EuCuP (P63/mmc): theory against experiment

Curie temperature
- calculated, r²SCAN+U: 45 K
- measured: 31 K (for Eu, roughly, of the Eu moments, from the specific heat, on a single crystal)

Lattice constant c
- calculated, LDA: 7.941 Å
- calculated, PBE: 8.212 Å
- measured: 8.16 Å (15 K, powder XRD)
- measured: 8.194 Å (300 K, powder XRD)

Lattice constant a
- calculated, PBE: 4.052 Å
- calculated, LDA: 3.952 Å
- measured: 4.12 Å (300 K, powder XRD)
- measured: 4.123 Å